HSE06 hybrid DFT predicts that Sr2RuAlO6 in Fm-3m, No. 225 (+2% biaxial strain in the (001) plane) (remark: not the ground state) has a theoretical band gap Eg of 1.79 eV.
PET-OMAD-S (machine-learned potential) predicts that ScGaV2O8 in P-1, No. 2 (remark: without LO-TO splitting) has an ω_max(Γ) of 842 cm-1.
SCAN predicts that iron triiodide in P6_3/mcm, No. 193 (on the lattice of RuI3) has a total magnetic moment per atom of 1.24 μB per atom.
DFT (PBEsol) gives Y3Sc2In2N7 in I4/mmm, No. 139 a volume per atom of 13.0 Å3/atom.
DFT (PBEsol) predicts that LiAs3O8 in C2/m has a G_Hill of 31.50 GPa, a Young's modulus E in the Hill approximation of 74.55 GPa, a Poisson's ratio νH in the Hill approximation of 0.183, a polycrystalline longitudinal sound velocity of 4.421 km s⁻¹ and a vt (polycrystal) of 2.753 km s⁻¹.
Experimentally, N2 (Pa-3) has an optical gap of 8.5 eV (film, 6 K, VUV absorption). HSE06+D3 gives N in Cmcm (at 4.5 GPa) a theoretical band gap Eg of 8.55 eV.
DFT (PBEsol) gives Ni5Au3 in Cmmm, No. 65 a volume per atom of 12.9 Å3/atom.
AM05 predicts that V4C2InSn in P-6m2, No. 187 (remark: doubtful: it includes the strain energy of another functional's geometry) has an enthalpy of formation of -0.41 eV atom⁻¹.
r2SCAN meta-GGA gives Pt2Sn3 in P2_1/m, No. 11 (-1.5% biaxial strain in the (010) plane) a DOS within ~0.2 eV of EF of 0.315 states/eV per atom, an E_strain of 3.772 meV atom⁻¹ and an average in-plane stress (tensile positive) of -1.624 GPa.
r2SCAN meta-GGA gives TiW3Co8 in P-4m2, No. 115 a ρ_calc of 12.02 g/cm^3, an average nearest-neighbour interatomic distance of 2.479 angstrom, an a-axis lattice constant of 4.712 angstrom, a unit-cell parameter c of 6.664 angstrom and an average distance from the Ti site to its 16 nearest neighbors of 2.800 angstrom.
vdW-DF-cx predicts that Ba3Mo2O9 in R-3m, No. 166 has an enthalpy of formation of -2.95 eV atom⁻¹.
HSE06 hybrid DFT predicts that Ba3Cd2P4 in C2/m, No. 12 has a volume per atom of 26.3 Å3/atom.